First-principles data

Ti$_{5}$Ru in Cmmm (+3% uniaxial strain along [100]) was studied in r2SCAN+SOC, where its average volume per atom equals 16.5 A^3/atom.
SnS$_{2}$ in P4$_{2}$/nmc was studied in r2SCAN+D3(BJ), where its average volume per atom equals 25.8 A^3/atom.
Within PET-OMAD-S (machine-learned potential), Ba$_{2}$AlTaO$_{6}$ in Fm-3m is found to have an average volume per atom of 12.6 A^3/atom.
YHfGa$_{6}$ in P4/mmm was studied in DFT-HSE06, where its average volume per atom equals 18.1 A^3/atom.
Within DFT-r2SCAN, TiPtCuAl in F-43m is found to have an average volume per atom of 14.3 A^3/atom.
Within vdW-DF3-opt1, Cr2In in I4/mmm is found to have an average volume per atom of 14.2 A^3/atom.
Nb$_{5}$Ga in Cmmm was studied in r2SCAN+SOC, where its average volume per atom equals 17.5 A^3/atom.
Within DFT-HSE06, RbMgSbCl$_{6}$ in P312 is found to have an average volume per atom of 32.1 A^3/atom.
Ca$_{2}$YSe$_{3}$ in C2/m was studied in N12, where its average volume per atom equals 24.2 A^3/atom.
SnSiGe$_{2}$ in Pmm2 (at 3 GPa) was studied in DFT-HSE06, where its average volume per atom equals 23.9 A^3/atom.
Within MS-B86bl, TiNbAlN in P-6m2 is found to have an average volume per atom of 13.7 A^3/atom.
SrPdZn$_{4}$ in F-43m was studied in WC, where its average volume per atom equals 16.4 A^3/atom.
Within DFT-HSE06, Au2ZnSnS3Se in P1 is found to have an average volume per atom of 24.3 A^3/atom.
Within vdW-DF-C09, CaLaRuCu in Amm2 is found to have an average volume per atom of 22.1 A^3/atom.
Au$_{2}$AgZn in P4/mmm (at 6 GPa) was studied in PET-OMat-S (machine-learned potential), where its average volume per atom equals 16.2 A^3/atom.
AuLi in Pmma was studied in BEEF-vdW (remark: doubtful: it relaxed to a cell whose proportions differ from the given one's by over 8%), where its average volume per atom equals 15.9 A^3/atom.
BaSr$_{3}$Cl$_{4}$F$_{4}$ in I4mm was studied in SevenNet-0 (machine-learned potential), where its average volume per atom equals 23.5 A^3/atom.
Within PET-MAD-S 1.6 (machine-learned potential), AgGa$_{2}$Zn$_{5}$ in I4/mmm is found to have an average volume per atom of 15.3 A^3/atom.
Within MACE-MPA-0 (machine-learned potential), CdTa$_{2}$O$_{6}$ in Imm2 is found to have an average volume per atom of 13.3 A^3/atom.
Within GAM, Cd$_{3}$HgS$_{4}$ in P-43m is found to have an average volume per atom of 27.2 A^3/atom.
KLaIn2Br6 in R3 was studied in r2SCAN+rVV10, where its average volume per atom equals 37.6 A^3/atom.
Rb$_{2}$ZrClI$_{2}$Br$_{3}$ in Fmm2 was studied in DFT-PBEsol, where its average volume per atom equals 35.7 A^3/atom.
Within DFT-PBEsol, Li2ZnSnSe2Te2 in C2 is found to have an average volume per atom of 26.9 A^3/atom.
Within PET-OMat-S (machine-learned potential), Rb2SnCd2Te4 in C2/m is found to have an average volume per atom of 38.0 A^3/atom.
HfTiTa$_{6}$Si$_{4}$ in Amm2 was studied in PET-OMat-S (machine-learned potential), where its average volume per atom equals 16.4 A^3/atom.
GeIBr$_{2}$ in C2/m was studied in PET-OMat-S+D3(BJ) (machine-learned potential), where its average volume per atom equals 38.0 A^3/atom.
Within DFT-PBEsol, LaNbSe4 in C2/c is found to have an average volume per atom of 25.7 A^3/atom.
Within MACE-MPA-0 (machine-learned potential), Ta$_{8}$Si$_{3}$Ge in P422 is found to have an average volume per atom of 16.4 A^3/atom.
In experiments on unstrained HfO2 (P21/c), the volume is 11.53 Å³/atom (diffraction). Within DFT-PBEsol, anatase HfO$_{2}$ (+2% uniaxial strain along [001]) is found to have an average volume per atom of 13.9 A^3/atom.
K$_{2}$NaLiSSe in Pmm2 (-0.5% biaxial strain in the (100) plane) was studied in vdW-DF-C09, where its average volume per atom equals 24.7 A^3/atom.
Within DFT-r2SCAN, Ir2NiAgAl4 in Cmmm is found to have an average volume per atom of 13.6 A^3/atom.
Within SevenNet-0+D3(BJ) (machine-learned potential), In$_{7}$PAs$_{6}$ in R3m is found to have an average volume per atom of 27.9 A^3/atom.